First-principles data

[evGW0] orthorhombic BaHgSe2 [#26], structure relaxed with r2SCAN+rVV10: calculated bandgap energy = 2.0 eV; vs experimental value: band gap 1.56 eV (optical diffuse reflectance spectroscopy)
[PBE0] orthorhombic AgNbO3 [#57], using the r²SCAN-relaxed structure: calculated minimum direct energy gap = 3.95 eV; vs experimental value: band gap 2.8 eV (polycrystal, UV-vis absorption)
[HSE06 hybrid DFT] orthorhombic BaBr2: calculated minimum direct energy gap = 5.54 eV
[HSEsol] rock salt YbTe: polycrystalline shear modulus G = 28.7 GPa, effective isotropic Young modulus Y = 70.1 GPa, Poisson's ratio of a randomly oriented polycrystal = 0.218, elastic modulus C11 = 104 GPa, elastic modulus C12 = 10.2 GPa, elastic modulus C13 = 10.2 GPa
[DFT-LDA] orthorhombic Ru2Si3 [#60]: formation energy = -0.7 eV atom⁻¹
[r2SCAN+rVV10] monoclinic Li2ZrO3 [C2/c]: formation energy = -3.0 eV atom⁻¹; vs experimental value: formation enthalpy -1762.3 kJ/mol (298 K)
[optB86b-vdW] monoclinic MnPS3 [#12]: formation energy = -0.4 eV atom⁻¹
[HSE06 hybrid DFT] orthorhombic KGaSnSe4 [#23]: calculated minimum direct energy gap = 2.83 eV; vs experimental value: KGaSnSe4 (γ, cubic, Pa-3): band gap 2.1 eV
[vdW-DF-cx] 1T-TiSe2: formation energy = -1.2 eV atom⁻¹
[BEEF-vdW] rock salt ScN [#225]: formation energy = -1.9 eV atom⁻¹; vs experimental value: formation enthalpy -313.8 kJ/mol (cubic, 298 K)
[r2SCANh] Nb3Ir [Pm-3n]: TD = 418 K; vs experimental value: Debye temperature 377 K (calorimetric, specific heat)
[HSE06 with spin-orbit coupling] CdP4 [P21/c], on the r2SCAN structure: calculated minimum direct energy gap = 1.21 eV; vs experimental value: band gap 0.91 eV
[revPBE+D3] orthorhombic CsHoZnTe3 [#63]: formation energy = -1.0 eV atom⁻¹
[HSE06+D3] perovskite BaSnO3 (remark: of the electrons alone, at long wavelengths): refractive index n = 2.01, birefringence = 0.000; vs experimental value: refractive index 2.2 (cubic perovskite, single crystal, at 400 nm)
[vdW-DF2] sylvanite (AgAuTe4): calculated bandgap energy = 0.0 eV; vs experimental value: band gap 0 eV (metallic, no gap)
[r2SCAN0] paraelectric RbH2PO4 [#122]: calculated bandgap energy = 8.4 eV
[HSE06+D3] skutterudite CoAs3: bulk modulus = 140 GPa; vs experimental value: bulk modulus 101 GPa (skutterudite)
[HSE06 hybrid DFT] chalcopyrite AgInTe2: formation energy = -0.4 eV atom⁻¹; vs experimental value: formation enthalpy -123 kJ/mol
[B3LYP] beta-MgMoO4 [#12]: calculated minimum direct energy gap = 5.62 eV; vs experimental value: optical gap 4.97 eV (the energy at which the edge's Urbach tails converge, from 100 to 500 K, by optical absorption, on a single crystal)
[DFT-LDA] rutile SnO2 [P42/mnm] (remark: of the electrons alone, at long wavelengths): refractive index n = 2.13, birefringence = 0.0783; vs experimental value: refractive index 2.1, size of the birefringence 0.096 (cassiterite (tetragonal))
[r2SCAN+D4] monoclinic BaTe4O9 [#15]: a-axis length = 19.475 Å, b-axis lattice constant = 4.510 Å, length of lattice vector c = 23.194 Å, lattice parameter β = 113.12 deg
[optB88-vdW] L12 NbRh3: polycrystalline shear modulus G = 146 GPa, effective isotropic Young modulus Y = 367 GPa, Poisson's ratio of a randomly oriented polycrystal = 0.260, elastic modulus C11 = 401 GPa, elastic modulus C12 = 182 GPa, elastic modulus C13 = 182 GPa
[optB86b-vdW] L21 Pd2ZrIn: a-axis length = 6.574 Å; vs experimental value: a = 6.536 Å (L2_1 Heusler, polycrystal, powder XRD)
[HSEsol] EuF2 [Fm-3m]: formation energy = -4.0 eV atom⁻¹; vs experimental value: formation enthalpy -1188 kJ/mol
[r2SCAN meta-GGA] cubic Rh [#225]: a-axis length = 3.800 Å; vs experimental value: a = 3.8 Å (cubic close packed, electrolytically deposited)
[B3LYP] rutile GeO2 [#136]: polycrystalline shear modulus G = 142 GPa, effective isotropic Young modulus Y = 352 GPa, Poisson's ratio of a randomly oriented polycrystal = 0.244, elastic modulus C11 = 301 GPa, elastic modulus C12 = 153 GPa, elastic modulus C13 = 168 GPa; vs experimental value: shear modulus 150 GPa (tetragonal), Young's modulus 378 GPa (tetragonal), Poisson's ratio 0.26 (tetragonal, isotropic average), C11 337.2 GPa (rutile structure, 298 K), C12 188.2 GPa (single crystal, ultrasonics), C13 187.4 GPa (single crystal, ultrasonics)
[B3LYP] tetragonal Na3WO4Cl [#129], using the r²SCAN-relaxed structure: calculated minimum direct energy gap = 6.61 eV
[revPBE+D3] half-Heusler LaPdBi: atomic volume = 27 Å^3/atom
[r2SCAN meta-GGA] cubic Laves phase GdFe2: E_coh = 4.45 eV atom⁻¹
[BLYP] γ-InSe [#160] (remark: it relaxed far from the starting structure): atomic volume = 54 Å^3/atom
[HSE06+D3] alpha-LiZnPO4: static relative permittivity = 6
[B3LYP] Cd4As2I3 [Pa-3]: formation energy = -0.5 eV atom⁻¹